GeSn4C (space group Imm2) by LDA → ΔEf 0.60 eV/atom
BaC2CaO6 (space group R-3m, #166) by MACE-MPA-0 (machine-learned potential) → cell volume per atom 14.7 Å³/atom; vs experimental value: BaC2CaO6 (P21): volume = 13.45 Å³/atom (diffraction)